Calculated properties

PET-OMat-S (machine-learned potential) gives In2B3N5 (I-4m2) (under 2 GPa) a volume of 9.1 Å³/atom.

r2SCAN gives SrAg2Si2 (I4/mmm) (+1% biaxial strain in the (001) plane) a volume of 20.4 Å³/atom. Experimentally, unstrained SrAg2Si2 (I4/mmm) has a volume of 20.11 Å³/atom (diffraction).

PET-OMat-S (machine-learned potential) gives Co5Ni3 (Cmmm) (+1.5% uniaxial strain along [100]) a volume of 10.9 Å³/atom.

r2SCAN+rVV10 predicts that FePd2Ni5 (I4/mmm) has a volume of 11.8 Å³/atom.

EAM (force field) predicts that FeCoPd4Pt10 (C2/m) has a volume of 14.7 Å³/atom.

PBEsol gives LaPt2Ga (P63/mmc) a volume of 20.1 Å³/atom.

r2SCAN predicts that NiTi2S4 (C2/m) has a volume of 16.0 Å³/atom.

PET-MAD-S 1.6 (machine-learned potential) predicts that Hf2NbVN4 (Cm) has a volume of 10.8 Å³/atom.

r2SCAN+D3(BJ) gives C20H12N4S4 (C2/c) (at 3 GPa) a volume of 9.4 Å³/atom. When C20H12N4S4 (C2/c) at ambient pressure is measured, the volume is 11.37 Å³/atom (293 K, diffraction).

r2SCAN gives Zr2WRu3Si3 (Amm2) (biaxially strained by +3% in the (001) plane) a volume of 15.7 Å³/atom.

MACE-MPA-0 (machine-learned potential) gives PtNi2Ga (I-4m2) (at 5 GPa) a volume of 12.5 Å³/atom.

MS-PBEl gives Ba2IrS6 (Fm-3m) a volume of 23.1 Å³/atom.

PET-OMat-S (machine-learned potential) predicts that NbV4Co (F-43m) has a volume of 14.2 Å³/atom.

PBEsol predicts that CaAg2PbSSe3 (P1) (at 0.5 GPa) has a volume of 24.1 Å³/atom.

LDA gives In2GeF4 (I4/mmm) a volume of 15.7 Å³/atom.

HSE06 predicts that B13C2 (R-3m) has a volume of 7.4 Å³/atom.

PBEsol gives LiB (P63/mmc) a volume of 10.6 Å³/atom.

LDA gives CoAu3Sn4 (P-3m1) a volume of 20.1 Å³/atom.

HSE06 predicts that SrAu2Ga2 (P4/nmm) (under 3 GPa) has a volume of 20.9 Å³/atom.

rVV10 predicts that C7H6N4S (P-1) has a volume of 10.6 Å³/atom. As measured, it has a volume of 11.13 Å³/atom (100 K, diffraction).

HSE06 predicts that chalcopyrite silver gallium telluride (under 0.5 GPa) has a volume of 30.5 Å³/atom. Experiment gives AgGaTe2 (I-42d) at ambient pressure a volume of 29.51 Å³/atom (diffraction).

HSE06 predicts that Au3Ni4In2 (C2/m) (biaxially strained by +2% in the (001) plane) has a volume of 15.2 Å³/atom.

r2SCAN+D3(BJ) predicts that Al2Se5 (C2/m) (at 3 GPa) has a volume of 22.5 Å³/atom.

PBEsol predicts that TaTiPtAl3 (P-6m2) has a volume of 15.3 Å³/atom.